formula; symmetry; system; experimental value; functional; remark; result
Y3Sc2InN6; #12; -; -; HSE06 hybrid DFT; -; "calculated largest energy gap near the Fermi level 1.665 eV; calculated energy separation between the highest filled and lowest empty states 1.665 eV"
ZnGaAsS; R3m; -; -; DD-RSH-CAM; -; "calculated largest energy gap near the Fermi level 2.202 eV; calculated energy separation between the highest filled and lowest empty states 2.202 eV"
YInSe3; #148; -; -; r2SCAN meta-GGA; -; "calculated largest energy gap near the Fermi level 1.653 eV; calculated energy separation between the highest filled and lowest empty states 1.653 eV"
trigonal GeSb4Te7; -; point defect Mg_Sb (site 1 of 2), sublattice concentration 1/16; GeSb4Te7 (amorphous): optical gap 0.5 eV (film, optical transmission); HSE06 hybrid DFT; -; "calculated largest energy gap near the Fermi level 0.565 eV; calculated energy separation between the highest filled and lowest empty states 0.000 eV"
BaCu2GeS3Se; P1; -; -; HSE06 hybrid DFT; -; "calculated largest energy gap near the Fermi level 1.871 eV; calculated energy separation between the highest filled and lowest empty states 1.871 eV"
ordered Mg0.75Zn0.25Se; #215; point defect Te_Se, sublattice concentration 1/16; -; HSE06 hybrid DFT; -; "calculated largest energy gap near the Fermi level 3.043 eV; calculated energy separation between the highest filled and lowest empty states 3.043 eV"
GaAs; -; point defect W_Ga, sublattice concentration 1/16; undoped GaAs (zincblende, F-43m): band gap 1.43 eV; HSE06 hybrid DFT; -; "calculated largest energy gap near the Fermi level 0.703 eV; calculated energy separation between the highest filled and lowest empty states 0.000 eV; total spin magnetic moment of the cell 1 μ_B; largest on-site spin moment 0.785 μ_B"
PdCuGaO4; Imma; Sn substituting for Pd, 1 in 4; -; CAM-B3LYP; -; "calculated largest energy gap near the Fermi level 3.895 eV; calculated energy separation between the highest filled and lowest empty states 3.895 eV"
stannite Cu2ZnGeS4; #121; point defect Cr_Ge, sublattice concentration 1/5; undoped Cu2ZnGeS4 (stannite, I-42m): band gap 2.25 eV (300 K, direct); DD-r2SCANH; -; "calculated largest energy gap near the Fermi level 1.238 eV; calculated energy separation between the highest filled and lowest empty states 1.238 eV; total spin magnetic moment of the cell 2 μ_B; largest on-site spin moment 2.409 μ_B"
Tl2Hg3Se4; #15; point defect P_Se (site 1 of 2), sublattice concentration 1/16; undoped Tl2Hg3Se4 (C2/c): optical gap 1.57 eV (at an unstated temperature); SG4; -; "calculated largest energy gap near the Fermi level 0.952 eV; calculated energy separation between the highest filled and lowest empty states 0.000 eV"
β-MgMoO4; -; point defect Na_Mg (site 1 of 2), sublattice concentration 1/8; undoped MgMoO4 (C2/m): band gap 4.97 eV (single crystal, optical absorption edge); DD-r2SCANH; doubtful; calculated largest energy gap near the Fermi level 3.552 eV
Rb2PdCl4F2; C2/m; Cs substituting for Rb, 1 in 8; -; HSE06 hybrid DFT; -; "calculated largest energy gap near the Fermi level 2.658 eV; calculated energy separation between the highest filled and lowest empty states 2.658 eV"
Sc3In3Ga2N8; #12; neutral point defect Ga_In (site 1 of 2), supercell size: 48 atoms; -; PBE0; -; "calculated largest energy gap near the Fermi level 3.186 eV; calculated energy separation between the highest filled and lowest empty states 3.186 eV"
CdSnO2; #11; -; -; HSE06+D3(BJ); -; "calculated largest energy gap near the Fermi level 1.574 eV; calculated energy separation between the highest filled and lowest empty states 1.574 eV"
Cd7S4Se3; R3; -; -; HSE03; -; "calculated largest energy gap near the Fermi level 0.531 eV; calculated energy separation between the highest filled and lowest empty states 0.531 eV"
Ba2BiTaO6; R-3; Sb substituting for Bi, 1 in 4; Ba2BiTaO6 (R-3): band gap 3.2 eV (film, 40 nm, optical absorption); HSE06 hybrid DFT; -; "calculated largest energy gap near the Fermi level 3.445 eV; calculated energy separation between the highest filled and lowest empty states 3.445 eV"
Na4MgGe2Se6; #5; point defect K_Na (site 4 of 4), sublattice concentration 1/8; undoped Na4MgGe2Se6 (C2): band gap 2.53 eV; evGW0@r2SCAN; -; "calculated largest energy gap near the Fermi level 3.592 eV; calculated energy separation between the highest filled and lowest empty states 3.592 eV"
Cd2SnBr6; #12; neutral point defect V_Sn, supercell size: 36 atoms; -; HSE06+D3(BJ); doubtful; calculated largest energy gap near the Fermi level 1.538 eV
HgGa2Se3Te; #1; point defect In_Hg, sublattice concentration 1/5; -; r2SCAN meta-GGA; -; "calculated largest energy gap near the Fermi level 1.127 eV; calculated energy separation between the highest filled and lowest empty states 0.000 eV"
B2O3-II; -; point defect Br_O (3-fold site), sublattice concentration 1/18; undoped B2O3 (amorphous): optical gap 7.2 eV; DFT (PBEsol); -; "calculated largest energy gap near the Fermi level 4.326 eV; calculated energy separation between the highest filled and lowest empty states 0.899 eV"
Mg6S5Se; C2/m; -; -; evGW@r2SCAN; -; "calculated largest energy gap near the Fermi level 4.333 eV; calculated energy separation between the highest filled and lowest empty states 4.333 eV"
zircon-type LuVO4; #141; -; band gap 3.76 eV (optical absorption); DD-RSH-CAM; -; "calculated largest energy gap near the Fermi level 6.073 eV; calculated energy separation between the highest filled and lowest empty states 6.073 eV"
InMn2GaO6; R3; neutral In vacancy, 40-atom cell; -; HSE06 hybrid DFT; -; "calculated largest energy gap near the Fermi level 0.369 eV; calculated energy separation between the highest filled and lowest empty states 0.000 eV; total spin magnetic moment of the cell 29 μ_B; largest on-site spin moment 3.864 μ_B"
ZrSn3SSe7; #1; neutral point defect S_Se (site 1 of 7), supercell size: 24 atoms; -; evGW0@r2SCAN; doubtful; "calculated largest energy gap near the Fermi level 0.571 eV; calculated energy separation between the highest filled and lowest empty states 0.571 eV"
Al5As3Se3; Pm; neutral Se vacancy (2-fold site), 33-atom cell; -; RS-DDH; -; "calculated largest energy gap near the Fermi level 2.092 eV; calculated energy separation between the highest filled and lowest empty states 2.092 eV"
ordered Hg0.4Zn0.6S; #8; point defect Ga_Zn (site 3 of 3), sublattice concentration 1/9; -; HSE06 hybrid DFT; -; "calculated largest energy gap near the Fermi level 1.537 eV; calculated energy separation between the highest filled and lowest empty states 0.000 eV"
ZnSe; R3m; neutral Se vacancy (site 4 of 4), 32-atom cell; undoped ZnSe (F-43m): band gap 2.69 eV (bulk, UV-Vis absorption); DD-r2SCANH; -; "calculated largest energy gap near the Fermi level 2.703 eV; calculated energy separation between the highest filled and lowest empty states 2.703 eV"
Zn3SSeTe; #5; -; -; DFT (PBEsol); doubtful: it relaxed to a cell whose proportions differ from the given one's by over 8%; "calculated largest energy gap near the Fermi level 1.043 eV; calculated energy separation between the highest filled and lowest empty states 1.043 eV"
Ag2SeO3; #14; point defect Sb_Se, sublattice concentration 1/8; undoped Ag2SeO3 (P21/c): band gap 3.72 eV (powder, diffuse reflectance); DD-r2SCANH; doubtful; calculated largest energy gap near the Fermi level 2.315 eV
In3Ga2P2As3; #44; point defect Sn_Ga (next to 4 As), sublattice concentration 1/6; -; HSE06 hybrid DFT; -; "calculated largest energy gap near the Fermi level 0.714 eV; calculated energy separation between the highest filled and lowest empty states 0.000 eV"
ordered Si0.5Ge0.375Sn0.125; #25; -; -; HSE06@PBE; -; "calculated largest energy gap near the Fermi level 0.880 eV; calculated energy separation between the highest filled and lowest empty states 0.880 eV"
Ba3SiO5; #140; point defect Co_Si, sublattice concentration 1/4; -; r2SCAN meta-GGA; -; "calculated largest energy gap near the Fermi level 2.041 eV; calculated energy separation between the highest filled and lowest empty states 0.927 eV"